## NaNO₂ (space group Imm2, No. 44), -0.5% biaxial strain parallel to (010)
DFT (r2SCAN) results
lattice constant b: 5.397 Å
lattice constant c: 5.470 Å
density: 2.256 g/cm³
mean distance to the nearest neighbour: 1.555 Å
longest distance from Na to its first shell of neighbours: 2.530 Å
strain normal to the (010) plane: 0.243 %
expt.: NaNO2 (Imm2): a = 3.665, b = 5.358, c = 5.67 Å (diffraction, on the paper's own axes); unstrained NaNO2 (Imm2): density = 2.1 g/cm³ (300 K)